Simulation summary

We ran hybrid DFT (HSE06) on Zn₂In₃GaO₈ (R3̄m, rhombohedral) and found that its calculated bandgap is 3.13 eV.

When CoGaAs (F-43m) (spin-orbit: if heavy) is calculated with DFT (r2SCAN), the r2SCAN square-wire resistivity ρ (w = 8 nm, T = 300 K, any SOC correction included) is 38.1 micro-ohm cm.

We ran hybrid DFT (HSE06) on YInS₂ (R3̄m, rhombohedral) and found that its calculated bandgap is 1.51 eV.

Experimentally, Y2WO6 (P212121) has a volume of 12.98 Å³/atom (diffraction). We ran hybrid DFT (HSE06) on yttrium oxytungstate (Y₂WO₆) (P2/c, monoclinic) and found that its V/N is 12.4 Å3/atom.